First-principles data

* Pb3SiGe4 (P3m1), -0.75% uniaxial strain along [1-100]: MACE-MPA-0 (machine-learned potential) atomic volume 29.4 Å³/atom
* orthorhombic Cu<sub>3</sub>NbTe<sub>2</sub>S<sub>2</sub> (#35): DFT-PBEsol atomic volume 22.5 Å³/atom
* trigonal ordered Mg<sub>0.5</sub>Zn<sub>0.5</sub>O (#156), +0.8% (0001) biaxial strain: rigid-ion Morse (force field) atomic volume 11.9 Å³/atom
* orthorhombic Fe<sub>2</sub>OF<sub>3</sub> (#31): CHGNet 0.3.0 (machine-learned potential) (remark: not the ground state) atomic volume 12.2 Å³/atom
* monoclinic ordered Hf<sub>0.25</sub>Zr<sub>0.75</sub>N (#12), ε_[100] = -1%, uniaxial: DFT-r2SCAN atomic volume 11.9 Å³/atom
* monoclinic PtCoNi<sub>2</sub>Si<sub>4</sub> (#6): vdW-DF2 atomic volume 14.1 Å³/atom
* CuAl3 (C2/m): DFT-r2SCAN atomic volume 14.7 Å³/atom
* hexagonal Li<sub>2</sub>InAs (#194), pressure: 2 GPa: DFT-PBEsol atomic volume 20.4 Å³/atom
* orthorhombic antimony sulfobromide (SbSBr) (#62), -1.2% (100) biaxial strain: PBE+D3(BJ) atomic volume 25.8 Å³/atom; vs measured: unstrained SbSBr (Pnma): volume 26.75 Å³/atom (diffraction)
* tetragonal aluminum niobate (AlNbO<sub>4</sub>) (#115), pressure: 5 GPa: CHGNet 0.3.0+D3(BJ) (machine-learned potential) atomic volume 9.7 Å³/atom
* Na2Mg2GeSe (Pmm2): SevenNet-l3i5 (machine-learned potential) (remark: doubtful: it relaxed to a cell whose proportions differ from the given one's by over 8%) atomic volume 27.6 Å³/atom
* orthorhombic ScBa<sub>2</sub>TaO<sub>6</sub> (#25): DFT-PBEsol atomic volume 13.8 Å³/atom